Computed values

ordered Hf0.5Zr0.5O2 (No. 115), v_Zr^{0} center, 24-atom supercell, elemental reference states; LDA (remark: doubtful: it includes the strain energy of another functional's geometry); formation enthalpy: 17.45 eV
ordered Na0.5Li0.5Ba0.25Sr0.75H3 (No. 115); SevenNet-l3i5 (machine-learned potential) (remark: doubtful: the cell and its end members may not have kept one structure); energy of mixing ΔE_mix (reference states: NaLiBa2H6 and NaLiSr2H6, both in space group Fm-3m): 2.842 meV/atom
ordered Zr0.5Ti0.5Si (No. 31), (010) surface, t_film = 6.8 Å; r2SCAN; γ_surf: 2.50 J/m2
InGaAlAs3 (No. 156), (11-20) surface, t_film = 8.2 Å; SevenNet-0 (machine-learned potential); γ_surf: 0.46 J/m2
IrCu2 (No. 164), H_i^{0} center, -1.5% equibiaxial strain in (0001) ∥ cubic {111}, supercell size: 27 atoms; PBE; maximum displacement of a host atom from its unrelaxed position: 0.036 Å
Ba2SrPbO (No. 123); PBEsol; frequency of the highest optical mode at Γ in the computed cell: 207.5 cm-1
InGaAlP3 (No. 44), Sb_P center (next to 2 Al and 2 In), sublattice concentration 1/15; RPBE+D3 (remark: doubtful: it includes the strain energy of another functional's geometry); ΔE_sub: 1.01 eV
diamond-cubic Ge, (001) surface, 10.1 Å film with H-terminated surfaces; PBE; ionization potential: 4.78 eV
Al2NP (R3m), neutral O interstitial, under -1.5% of biaxial strain in the (0001) plane (on the ordered crystal's own axes), 28-atom cell; LDA; computed energy of the lowest unoccupied state relative to the highest occupied state: 0.000 eV
TiN (No. 194), (10-10) surface, t_film = 7.6 Å; r2SCAN; WF: 3.42 eV; vs experiment: TiN (Fm-3m): work function = 4.6 eV
ordered Al0.5In0.5P0.25As0.5Sb0.25 (No. 25); PBE+D3(BJ); effective mass of electrons: 0.07 m_e
PbSbO2Br (I4mm), (100) surface, 7.9 Å film; HSE06; EA: 3.39 eV
NiCo2SiGe (P-6m2), Fe substituting for Ni, under +1.5% of biaxial strain in the (0001) plane (on the ordered crystal's own axes), 1 in 6; PBE; density of states N(E) averaged over approximately E_F ± 0.4 eV: 0.935 states/eV per atom; near-E_F spin polarization: -39.61 %; total spin moment m_s of the cell: 9.441 μB; highest spin moment of any atom: 1.048 μB
θ-Al2O3 (No. 12), (001) surface, t_film = 16.4 Å; PBEsol; computed lowest direct bandgap: 2.796 eV; vs experiment: bulk Al2O3 (α, R-3c): band gap = 8.7 eV (single crystal)
Ta2CS (R-3m), (11-20) surface, 4.9 Å film; PBE (remark: doubtful: it includes the strain energy of another functional's geometry); γ_surf: 1.90 J/m2
FePtNi6 (No. 123), Ir_Pt center, sublattice concentration 1/4; PBE; ΔE_sub: 0.45 eV
anti-CdCl2-type Cs2O, (11-20) surface, t_film = 8.2 Å; HSEsol; ionization potential: 2.62 eV
ordered Sc0.6Al0.4N (No. 12), Si_N center (next to 4 Al and 2 Sc), sublattice concentration 1/15; PBEsol; cell length a: 10.42 Å; lattice parameter b: 3.101 Å; length of lattice vector c: 7.612 Å; average bond length at the dopant site (6 nearest neighbors): 2.387 Å; relative change in volume per atom: 6.052 %
Hf2ZrNbTi4Si8 (No. 25); PET-OMat-S (machine-learned potential); frequency of the highest optical mode at Γ in the computed cell: 376.3 cm-1
P-AuBr, sheet, 3 monolayers; HSE06; EA: 3.42 eV
BPS4 (No. 82); PBEsol; computed energy band gap: 2.15 eV; vs experiment: BPS4 (alloy, Ibam): band gap = 3.3 eV (UV-vis-NIR spectroscopy)
Li4MgHg2Ge (No. 160), (11-20) surface, t_film = 9.1 Å; PBEsol; γ_surf: 0.71 J/m2
Ta2W2Mo (No. 42), (010) surface, t_film = 9.1 Å; r2SCAN; computed energy band gap: 0.00 eV
Li2AuGa (No. 216), (110) surface, t_film = 4.4 Å; r2SCAN; WF: 3.12 eV